Within MS2, a gallium atom occupying an aluminum lattice site (Ga_Al) in AlInO₃ in R3c, No. 161 (substituted fraction x = 1/8) is found to have a calculated widest band gap in the vicinity of the Fermi level of 2.816 eV and a calculated E_gap (HOMO-LUMO) of 2.816 eV.

A neutral potassium vacancy defect (Vac_K) in NiK₂O₂ in I4/mmm, No. 139 (25-atom supercell at -1% (001) epitaxial strain) was studied in PBEsol+U, where its calculated widest band gap in the vicinity of the Fermi level equals 1.698 eV and its calculated E_gap (HOMO-LUMO) equals 0.000 eV.

Within PBE, a hafnium atom occupying a zirconium lattice site (Hf_Zr) in calcium zirconate (CaZrO₃) in P3m1, No. 156 ((0001) biaxial strain ε_∥ = +2% (ordered-cell indexing), 1 of 6 sublattice sites) is found to have a calculated widest band gap in the vicinity of the Fermi level of 3.590 eV and a calculated E_gap (HOMO-LUMO) of 3.590 eV.

Within mBJ, rock salt zinc oxide is found to have a calculated widest band gap in the vicinity of the Fermi level of 2.694 eV and a calculated E_gap (HOMO-LUMO) of 2.694 eV. In experiments on ZnO (P63mc), the band gap is 3.35 eV (300 K).

Aluminum on a lattice site (Al_C) in carbon (C) in Ia3̄, No. 206 (substituted fraction x = 1/32) was studied in HSE06, where its calculated widest band gap in the vicinity of the Fermi level equals 1.881 eV, its calculated E_gap (HOMO-LUMO) equals 0.761 eV, its total magnetization of the cell equals 1 μB and its largest on-site spin moment equals 0.260 μB. Experiment gives undoped C (diamond, Fd-3m) a band gap of 5.5 eV (bulk).

Neutral magnesium on the beryllium site (Mg_Be) (site 3 of 3) in Be₃MgO₄ in Cm, No. 8 (32-site supercell) was studied in HSE06@PBE, where its calculated widest band gap in the vicinity of the Fermi level equals 7.223 eV and its calculated E_gap (HOMO-LUMO) equals 7.223 eV.

A neutral oxygen vacancy defect (Vac_O) (next to 4 Mg and 2 Zn) in ordered Mg₀.₇₅Zn₀.₂₅O in Pm3̄m, No. 221 (32-site supercell) was studied in HSE06@PBE, where its calculated widest band gap in the vicinity of the Fermi level equals 3.118 eV and its calculated E_gap (HOMO-LUMO) equals 3.118 eV.

Within HSE06+D3(BJ)-ATM, a neutral fluorine interstitial (Fᵢ) in inverse perovskite lithium barium fluoride (40-site supercell) is found to have a calculated widest band gap in the vicinity of the Fermi level of 5.170 eV, a calculated E_gap (HOMO-LUMO) of 2.648 eV, a total magnetization of the cell of 1 μB and a largest on-site spin moment of 0.496 μB. In experiments on undoped LiBaF3 (Pm-3m), the optical gap is 10.08 eV (single crystal, VUV absorption edge).

Within PBE, a germanium atom occupying a gallium lattice site (Ge_Ga) in CuPt-ordered Ga₀.₅Al₀.₅As (substituted fraction x = 1/7) is found to have a calculated widest band gap in the vicinity of the Fermi level of 0.626 eV and a calculated E_gap (HOMO-LUMO) of 0.000 eV.

Within SCAN, CdAg₂O₄ in I4₁/amd, No. 141 is found to have a calculated widest band gap in the vicinity of the Fermi level of 0.887 eV and a calculated E_gap (HOMO-LUMO) of 0.887 eV.

Within PBE0@PBE, AlGa₃B₂P₆ in Cm, No. 8 is found to have a calculated widest band gap in the vicinity of the Fermi level of 2.201 eV and a calculated E_gap (HOMO-LUMO) of 2.201 eV.

Within HSE06, a vanadium atom occupying a tin lattice site (site 1 of 2) in ordered Sn₀.₇₅Ge₀.₂₅O₂ in C2/m, No. 12 (substituted fraction x = 1/12) is found to have a calculated widest band gap in the vicinity of the Fermi level of 3.104 eV, a calculated E_gap (HOMO-LUMO) of 3.104 eV, a total magnetization of the cell of 1 μB and a largest on-site spin moment of 0.823 μB.

A neutral silicon vacancy defect (Vac_Si) in ordered Sn₀.₅Si₀.₅C in P6₃mc, No. 186 (32-site supercell) was studied in HSE06@PBE (remark: doubtful: the cell, or its vacuum, may be too small for this result), where its calculated widest band gap in the vicinity of the Fermi level equals 1.337 eV and its calculated E_gap (HOMO-LUMO) equals 1.337 eV.

Within HSE06, neutral sulfur on the selenium site (S_Se) in a sheet of ordered SnSe₀.₅S₁.₅ (36-site supercell) is found to have a calculated widest band gap in the vicinity of the Fermi level of 2.009 eV and a calculated E_gap (HOMO-LUMO) of 2.009 eV.

Within HSEsol, a neutral tin vacancy defect (Vac_Sn) in SnTiO₄ in Pmn2₁, No. 31 (24-site supercell) is found to have a calculated widest band gap in the vicinity of the Fermi level of 1.241 eV, a calculated E_gap (HOMO-LUMO) of 1.111 eV, a total magnetization of the cell of 3.999 μB and a largest on-site spin moment of 0.690 μB.

rutile germanium dioxide was studied in HSE06@PBE, where its calculated widest band gap in the vicinity of the Fermi level equals 3.790 eV and its calculated E_gap (HOMO-LUMO) equals 3.790 eV. When GeO2 (P42/mnm) is measured, the band gap is 4.68 eV (rutile).